Calculated properties

## La6RuIr2Br3 (C2/m)
r2SCAN+rVV10 results
volume: 29 Å³/atom

## orthorhombic niobium arsenide (Cmcm, orthorhombic)
DFT-r2SCAN results
volume: 17 Å³/atom
experiment: NbAs (I41md): volume = 17.39 Å³/atom (diffraction)

## tetragonal UCs2Br2Cl4 (I4/mmm, tetragonal)
r2SCAN+U results
volume: 36 Å³/atom

## monoclinic IrCdSr2O6 (P2_1/c, monoclinic)
DFT-r2SCAN results
volume: 14 Å³/atom

## rhombohedral PuBiCl6 (R-3, rhombohedral)
r2SCAN+rVV10 results
volume: 29 Å³/atom

## rhombohedral Pu6PaO12 (R-3, rhombohedral)
r2SCAN+U results
volume: 15 Å³/atom

## NiRhPtGa (I-4m2)
DFT-r2SCAN results
volume: 13 Å³/atom

## tetragonal GaTi5Sb2 (I4/mcm, tetragonal)
DFT-r2SCAN results
volume: 18 Å³/atom

## monoclinic Ni2S (C2/c, monoclinic)
DFT-r2SCAN results
volume: 13 Å³/atom

## monoclinic GaCuSc (C2/m, monoclinic)
DFT-r2SCAN results
volume: 16 Å³/atom

## cubic W3Ge (Pm-3n, cubic)
DFT-r2SCAN results
volume: 15 Å³/atom

## tetragonal AlGa2Zn (P4/mmm, tetragonal)
DFT-r2SCAN results
volume: 16 Å³/atom

## orthorhombic Ga2FeY (Cmmm, orthorhombic)
DFT-r2SCAN results
volume: 19 Å³/atom

## tetragonal ordered Zr0.5Ti0.5Al (P4/mmm, tetragonal)
DFT-r2SCAN results
volume: 18 Å³/atom

## Rb2TaBr6 (Fm-3m)
r2SCAN+rVV10 results
volume: 32 Å³/atom

## BaCe(PO4)2 (C2/c)
DFT-r2SCAN results
volume: 13 Å³/atom

## rhombohedral Co2FeHf4 (R-3m, rhombohedral)
DFT-r2SCAN results
volume: 17 Å³/atom

## orthorhombic La4GeAsN (Cmcm, orthorhombic)
r2SCAN+rVV10 results
volume: 27 Å³/atom

## Nb2SnB (P63/mmc)
DFT-r2SCAN results
volume: 16 Å³/atom

## monoclinic BaGeSe2 (C2/c, monoclinic)
r2SCAN+rVV10 results
volume: 32 Å³/atom

## Fe2CoRuSb8 (P2/m)
DFT-r2SCAN results
volume: 21 Å³/atom

## TiNiP (P21/m)
DFT-r2SCAN results
volume: 12 Å³/atom

## orthorhombic Rh5Si3 (Pbam, orthorhombic)
DFT-r2SCAN results
volume: 13 Å³/atom

## cubic Ir4LaCa (F-43m, cubic)
DFT-r2SCAN results
volume: 18 Å³/atom